compound; symmetry; system; functional; remark; result; experiment
cubic LaFeF6 (lanthanum iron fluoride); Fm-3m; biaxially strained by +1.6% in the (110) plane; WC; -; maximum local spin moment 4.086 μB; -
rhombohedral Ba2LaRuO6 (barium lanthanum ruthenium oxide); R-3; biaxially strained by -1.5% in the (0001) plane; HSE06; not the ground state; "maximum local spin moment 1.877 μB; E_strained − E_unstrained 3.864 meV/atom; mean in-plane stress σ_∥ (positive = tensile) -2.544 GPa"; unstrained Ba2LaRuO6 (P-1): ordered moment 1.96 μB (powder, for Ru, neutron diffraction)
hexagonal GdCuO2 (gadolinium copper oxide); P63/mmc; under an applied pressure of 3 GPa; DD-r2SCANH; -; maximum local spin moment 6.941 μB; -
orthorhombic LiPr2Se3H; Immm; -; HSE06; -; maximum local spin moment 1.991 μB; -
rhombohedral NiYScSiO6; R3; -; DD-r2SCANH; -; maximum local spin moment 1.737 μB; -
orthorhombic ZnNi2V2O8 (zinc nickel vanadium oxide); Cmce; -; LDA+U; -; maximum local spin moment 1.687 μB; -
triclinic TiAgF6 (titanium silver fluoride); P-1; biaxially strained by +0.5% in the (001) plane; r2SCAN; -; maximum local spin moment 0.648 μB; -
monoclinic Gd2Si2O7; C2/m; biaxially strained by +1.5% in the (100) plane; PBEsol; -; "maximum local spin moment 6.864 μB; E_strained − E_unstrained 3.175 meV/atom; mean in-plane stress σ_∥ (positive = tensile) 2.548 GPa"; -